According to r2SCAN, Pd4CuSb2 (space group No. 123) has a palladium 4d occupation number per atom of 9.4, a palladium 4d band centre (filled states only, Fermi level at zero) of -3.33 eV, a copper 3d occupation number per atom of 9.8, a copper 3d band centre (filled states only, Fermi level at zero) of -2.70 eV, an antimony 5s occupation number per atom of 1.6 and an antimony 5s band centre (filled states only, Fermi level at zero) of -10.45 eV.

According to r2SCAN, LiSr3SbO6 (space group No. 167) has a stiffness matrix element C11 of 184 GPa, a stiffness matrix element C12 of 76.6 GPa, a stiffness matrix element C13 of 46.1 GPa, a stiffness matrix element C33 of 187 GPa, a stiffness matrix element C44 of 45.1 GPa and a stiffness matrix element C14 of -5.4 GPa.

At the r²SCAN shifted to the HSE06 gap level, Gd2IrO6 (space group No. 19) shows a long-wavelength index of refraction of 2.44, an electronic part of the relative permittivity (εel) of 5.94, a n at 589 nm of 2.86, a long-wavelength birefringence of 0.070, a birefringence at a wavelength of 589 nm of 0.215 and a direct optical absorption onset E_onset at 1 μm⁻¹ of 2.26 eV.

According to r²SCAN+U, KCaNpCl6 (space group No. 163) has a m(Np) of 3.70 Bohr magnetons.

At the r²SCAN+U level, Rb2UBrCl6 (space group P1) shows an effective electron mass in the b direction of 7.1 m_e.

At the r2SCAN level, Y4Ga12Sn (space group Im-3m) shows a mean Y Bader volume of 16.5 Å^3, a mean Ga Bader volume of 20.5 Å^3 and a mean Sn Bader volume of 25.6 Å^3.

According to r2SCAN, Pd5Au (space group No. 65) has a ΔEf of -0.03 eV atom⁻¹.

According to r2SCAN, huntite-type YAB has a V/N of 9.0 A^3/atom. In experiments on YAl3(BO3)4 (R32), the volume is 9.02 Å³/atom (diffraction).

According to r²SCAN+U+rVV10, V3TeI4Cl3 (space group No. 8) has a Te-site Vzz of -20.0 ×10²¹ V/m² and an EFG asymmetry parameter η at the Te site of 0.54.

According to r2SCAN, 3R-Pr2Ni7 has a bulk modulus B0 of 136 GPa.

According to r²SCAN+rVV10, C16H15NO4S (space group P-1) has an n-type DOS effective mass of 4.8 m_e, a NC (300 K) of 2.6e+20 cm^-3, a ΔE to next CB of 0.09 eV, a hole mass of 13 m_e, a density-of-states mass md* for holes of 9.3 m_e and an effective valence band density of states (300 K) of 7.1e+20 cm^-3.

At the HSE06 level, C4H10Bi (space group No. 14) shows a calculated minimum vertical gap between the valence and conduction bands of 3.20 eV, a calculated band gap in the presence of spin-orbit coupling of 2.90 eV and a calculated smallest direct gap including spin–orbit coupling (SOC) of 2.90 eV.

According to HSE06, Cs3(O2)2 (space group Fdd2) has a calculated band gap of 0.29 eV.

According to r2SCAN, Sr2Ir3AuGa4 (space group No. 115) has a ρλ along the worst axis of 26.1 ×10⁻¹⁶ Ω m².

At the r2SCAN level, MgGa2 (space group No. 65) shows an orbital-resolved DOS at EF for Ga 4s (eV⁻¹ per Ga atom) of 0.11 and an orbital-resolved DOS at EF for Ga 4p (eV⁻¹ per Ga atom) of 0.31.

At the r2SCAN level, MgInSn (space group No. 10) shows a colour parameter L* of 94, an a* coordinate in CIELAB color space of -1, a CIELAB b* of 6 and a chroma C* of 6.